DFT results

Mn4Si4Zr3 (space group Immm), (015) slab / DFT-r2SCAN / vacuum work function 4.0 eV
Pd2HfGa (space group P63/mmc), (21-30) surface / DFT-r2SCAN / vacuum work function 4.2 eV
Fe4MgNb (space group F-43m), (100) slab / DFT-r2SCAN / vacuum work function 3.9 eV
B2Co5Si (space group I4/mcm), (112) slab / DFT-r2SCAN / vacuum work function 4.4 eV
NiAs-type scandium monotelluride, (10-12) slab / DFT-r2SCAN / vacuum work function 3.1 eV
InMg3 (space group P6_3/mmc), (20-21) slab / r2SCAN+rVV10 / vacuum work function 3.9 eV
CaCo2Si3 (space group I4/mmm), (114) slab, without spin polarization / DFT-r2SCAN / vacuum work function 4.0 eV
Ge2RhZr2 (space group C2/m), (31-3) slab / DFT-r2SCAN / vacuum work function 4.2 eV
Pd2Y3 (space group R-3), (0001) slab / DFT-r2SCAN / vacuum work function 3.2 eV
NSbTi3 (space group Cmcm), (130) slab / DFT-r2SCAN / vacuum work function 3.9 eV
Co7Fe3 (space group P4/mmm), (103) slab / DFT-r2SCAN / vacuum work function 4.4 eV
In4La (space group Imma), (121) slab / DFT-r2SCAN / vacuum work function 3.8 eV
HfMnSb2 (space group P-3m1), (01-11) slab / DFT-r2SCAN / vacuum work function 4.6 eV
GaNi6Ta (space group P4/mmm), (113) slab, without spin polarization / DFT-r2SCAN / vacuum work function 4.8 eV
beta1-PdZn, (211) slab / r2SCAN+rVV10 / vacuum work function 4.5 eV
FeIr3Sm2 (space group R-3m), (11-26) slab / DFT-r2SCAN / vacuum work function 3.5 eV
V2RuOs (space group Fm-3m), (331) surface / DFT-r2SCAN / vacuum work function 4.4 eV
FeGa2Mn (space group I4/mmm), (111) slab / DFT-r2SCAN / vacuum work function 4.3 eV
Mg4Ag2Ga5 (space group P2/m), (30-1) surface / DFT-r2SCAN / vacuum work function 4.1 eV
CuAl2-type NiZr2, (101) slab, without spin polarization / r2SCAN+rVV10 / vacuum work function 3.6 eV
RbSn3Te4 (space group Cmmm), (201) slab / r2SCAN+rVV10 / vacuum work function 3.8 eV
W3Cr (space group Fm-3m), (211) surface / DFT-r2SCAN / vacuum work function 4.3 eV
α-cobalt (space group P6_3/mmc), (0001) slab, without spin polarization / DFT-r2SCAN / vacuum work function 5.3 eV; vs experimental value: work function = 5.1 eV (hcp, (0001) face, 300 K, photoemission)
NZr2 (space group P4_2/mnm), (301) slab / r2SCAN+rVV10 / vacuum work function 3.2 eV
MnFe4 (space group Fmmm), (102) surface / DFT-r2SCAN / vacuum work function 3.8 eV
Tb5Se6 (space group C2/m), (010) surface / r2SCAN+rVV10 / vacuum work function 2.8 eV
CHo3O2 (space group C2/c), (131) slab / DFT-r2SCAN / vacuum work function 2.4 eV
TaW2 (space group Fmmm), (010) slab / DFT-r2SCAN / vacuum work function 4.8 eV
LaPtSc (space group P4/nmm), (103) slab / r2SCAN+rVV10 / vacuum work function 3.1 eV
Ga7Li3 (space group R-3m), (10-14) slab / DFT-r2SCAN / vacuum work function 4.0 eV
Ti2W (space group P-3m1), (01-12) slab / DFT-r2SCAN / vacuum work function 3.9 eV
Ag4CdTb (space group F-43m), (110) slab / DFT-r2SCAN / vacuum work function 4.0 eV